Task: estimate the DFT (PBEsol) result for Sr2CrO2Cl2 (I4/mmm) (remark: not the ground state).
Answer: cell volume per atom 17.6 Å³/atom

In the lab, InN (P63mc) shows a volume of 15.39 Å³/atom (diffraction).
Q: What does SevenNet-0 (machine-learned potential) give for cubic InN?
A: The cell volume per atom is 16.2 Å³/atom.

Task: estimate the DFT (PBEsol) result for La2NiPtBi2 (P-4m2).
Answer: cell volume per atom 25.7 Å³/atom

Task: estimate the AM05 result for BaInGa3 (I-4m2).
Answer: cell volume per atom 23.6 Å³/atom

Q: What does HSEsol give for CuAg4In3 (P-6m2)?
A: The cell volume per atom is 19.2 Å³/atom.

Q: What does r²SCAN+rVV10 give for Mo2GeN (P63/mmc)?
A: The cell volume per atom is 12.7 Å³/atom.

Task: estimate the hybrid DFT (HSE06) result for Ni4InGe3 (Im-3m).
Answer: cell volume per atom 13.2 Å³/atom

Task: estimate the PET-OMat-S (machine-learned potential) result for In4Bi3Sb (P-43m).
Answer: cell volume per atom 39.4 Å³/atom